DFT results

[r2SCAN meta-GGA] ClCr5S2Se5 (Cm, monoclinic): atomic volume = 20.0 Å³ per atom
[r²SCAN+rVV10] CLi7Pr2 (C2/m, monoclinic): atomic volume = 22.6 Å³ per atom
[r²SCAN+rVV10] Ag2AuCl6Li (P-1, triclinic): atomic volume = 22.1 Å³ per atom
[DFT (PBE)] Fe2IrPt (P4/mmm, tetragonal): atomic volume = 13.6 Å³ per atom
[r2SCAN meta-GGA] TlPt2S3 (P-3m1): atomic volume = 22.3 Å³ per atom
[r²SCAN+rVV10] K2MgSc2S5 (R3m): atomic volume = 22.3 Å³ per atom
[r²SCAN+rVV10] KFeCl4 (F-43m): atomic volume = 73.4 Å³ per atom [experiment: KFeCl4 (P21): volume 29.37 Å³/atom (293 K, diffraction)]
[DFT (PBE)] NiRuSb2Ti2 (I-42d, tetragonal): atomic volume = 18.4 Å³ per atom
[r2SCAN meta-GGA] RuSiTh (I41md, tetragonal): atomic volume = 20.9 Å³ per atom
[r²SCAN+D4] lutetium oxyfluoride (LuOF) (R-3m, rhombohedral): atomic volume = 12.3 Å³ per atom
[r2SCAN meta-GGA] GaNiSc (P-62m, hexagonal): atomic volume = 15.3 Å³ per atom
[r2SCAN meta-GGA] Ni3Bi2Se2 (R-3m): atomic volume = 19.0 Å³ per atom [experiment: Ni3Bi2Se2 (C2/m): volume 19.37 Å³/atom (diffraction)]
[HSE06+D3] bismuth zinc titanate (Bi2ZnTiO6) (I4mm, tetragonal): atomic volume = 12.8 Å³ per atom
[DFT (PBE)] BiCsTe2 (R-3m, rhombohedral): atomic volume = 42.2 Å³ per atom
[r²SCAN+U] Pb2TiVO6 (I4mm): atomic volume = 13.5 Å³ per atom
[r²SCAN+D4] SiIBr2 (C2/m): atomic volume = 37.7 Å³ per atom
[DFT (PBE)] NiTi2 (I4/mcm, tetragonal): atomic volume = 14.9 Å³ per atom [experiment: NiTi2 (Fd-3m): volume 15.11 Å³/atom (diffraction)]
[r2SCAN meta-GGA] BaCd2Sb2 (P-3m1, trigonal): atomic volume = 32.8 Å³ per atom
[r2SCAN meta-GGA] Y2NiBC2 (P4/nmm): atomic volume = 13.6 Å³ per atom
[DFT (PBE)] F6K3La (P21/c, monoclinic): atomic volume = 20.9 Å³ per atom
[r2SCAN meta-GGA] As2NbP3Ta4 (P63/mmc, hexagonal): atomic volume = 16.4 Å³ per atom
[r²SCAN+U] Ge2MoO6 (P42/mnm, tetragonal): atomic volume = 10.1 Å³ per atom
[r2SCAN meta-GGA] B2Co4Hf2NbRh (P4/mbm, tetragonal): atomic volume = 12.5 Å³ per atom
[r2SCAN meta-GGA] Al2Ba3P4 (C2/c, monoclinic): atomic volume = 28.0 Å³ per atom